Calculated properties

When intermetallic AgLi (I4_1/amd) is calculated with MACE-MPA-0 (machine-learned potential), the volume is 16.8 Å³/atom. When AgLi (Pm-3m) is measured, the volume is 15.90 Å³/atom (diffraction).